DFT results

| Formula | Symmetry | Case | Method | Volume [A^3/atom] | experiment |
|---|---|---|---|---|---|
| SSi3O8 | C2 | - | DFT-PBEsol | 13.7 | - |
| Mo4SSe7 | Pm | -1% uniaxial strain along [100] | rVV10 | 20.9 | - |
| InGaAlSb3 | P3m1 | - | DFT (LDA) | 30.0 | - |
| tetragonal MoGe<sub>2</sub> | - | - | DFT-PBEsol | 14.8 | MoGe2 (Pnma): volume = 15.65 Å³/atom (diffraction) |